DFT results

We ran HSE06@PBE on CdZnTe2 [R3m] (+3.6% shear strain between [1-100] and [0001]) and found that its calculated band gap is 1.5 eV.
We ran GW (G0W0@PBE) on perovskite CdCsF3 and found that its calculated band gap is 6.0 eV.
When RbAu [Pm-3m] is calculated with HSE, the calculated band gap is 0.5 eV.
We ran LDA on YPb2NbO6 [Amm2] (on the lattice of LaPb2NbO6) and found that its calculated band gap is 2.8 eV.
When GeBi3SbSe7 [P3m1] is calculated with PBE0@PBE (remark: doubtful: the step to a band edge, which was taken from another method's bands, may not hold here), the calculated band gap is 0.9 eV.
We ran LDA on CoP [Fm-3m] and found that its calculated band gap is 0.0 eV.
When NbO5Ta [C2/m] (-3.6% uniaxial deformation along [010], cell otherwise fixed) is calculated with r²SCAN, the calculated band gap is 2.7 eV.
When HgZn7Te8 [Pm] (+3% biaxial strain in the (010) plane, other dimensions held) is calculated with r²SCAN, the calculated band gap is 0.9 eV.
Measurements on PdSbSc (F-43m) find a band gap of 0.23 eV. When half-Heusler PdSbSc is calculated with GW (G0W0@PBEsol), the calculated band gap is 0.5 eV.
When spinel Ga2MgO4 (+3% (001) biaxial strain) is calculated with LDA, the calculated band gap is 3.2 eV.
When Hg3InNa8Pb4 [P-6m2] (+1.5% (0001) biaxial strain) is calculated with GGA-PBE, the calculated band gap is 0.0 eV.
When a sheet of BrISr is calculated with HSE06@PBE, the calculated band gap is 5.5 eV.
We ran vdW-DF-cx on CoNi3 [Cmmm] (+1% (001) biaxial strain) and found that its calculated band gap is 0.0 eV.
When GeTi [F-43m] is calculated with MS2, the calculated band gap is 0.2 eV.
We ran HSE06@PBE on AlBaLaO4 [I4mm] and found that its calculated band gap is 4.6 eV.
When SSeW (P3m1) is measured, the optical gap is 1.9 eV (film, 1 layer, 0 K, photoluminescence). When SSeW [P-3m1] (-1.5% (0001) biaxial strain) is calculated with HSE06@PBE, the calculated band gap is 1.2 eV.
When CaHgSnSe3 [P-6] (on the lattice of CaHgGeSe3) is calculated with GGA-PBEsol, the calculated band gap is 0.0 eV.
We ran MS2 on C5GeSi5Sn [R3] ((0001) in-plane biaxial strain of +2%, no out-of-plane cell relaxation) and found that its calculated band gap is 1.8 eV.
When ZnN2H4Te [P21] is calculated with GGA-PBEsol, the calculated band gap is 2.2 eV.
When HfSn3O8 [P-4m2] is calculated with GGA-PBEsol, the calculated band gap is 1.3 eV.
When Al2CoNi2Ti [P3m1] (+3% (0001) biaxial strain) is calculated with WC, the calculated band gap is 0.0 eV.
Experimentally, MgO2Zn (alloy, P63mc) has a band gap of 4.5 eV (film). When MgO2Zn [Pmn2_1] (P = 5 GPa) is calculated with HSE06@PBE, the calculated band gap is 3.8 eV.
In experiments on BiO4Ta (phase not stated), the band gap is 2.6 eV. When BiO4Ta [Cmc2_1] is calculated with HSE06@PBE, the calculated band gap is 4.0 eV.
When Ga2InO6Y [R32] is calculated with HSE06@PBE, the calculated band gap is 3.5 eV.
We ran HSE on PtSiZr [Pnma] (+2.25% shear deformation between [100] and [001]) and found that its calculated band gap is 0.0 eV.
We ran GFN1-xTB (tight binding) on Ge2Si3 [R3m] (-1.2% (0001) biaxial strain) and found that its calculated band gap is 0.3 eV.
When a sheet of Ga4SSeTe2 (biaxial strain ε_∥ = -1.2%) is calculated with HSE06@PBE, the calculated band gap is 2.3 eV.
We ran GGA-PBEsol on BrCu2N2Ta [P-6m2] and found that its calculated band gap is 0.0 eV.
When a sheet of SSeSn is calculated with r²SCAN, the calculated band gap is 1.3 eV.
Measurements on unstrained BaTiO3 (perovskite) find a band gap of 3.4 eV (thermal gap (electron-hole ionisation enthalpy), extrapolated to 0 K). We ran GLLB-SC on BaTiO3 [Amm2] (-1.5% biaxial strain in the (010) plane) and found that its calculated band gap is 4.1 eV.
When a sheet of Mo3SSe2Te3 is calculated with PW91, the calculated band gap is 0.0 eV.
Experiment gives Te (P3121) at ambient pressure a band gap of 0.33 eV (0 K). We ran LDA (VWN) on trigonal Te [P3121] (at 1.5 GPa) and found that its calculated band gap is 0.0 eV.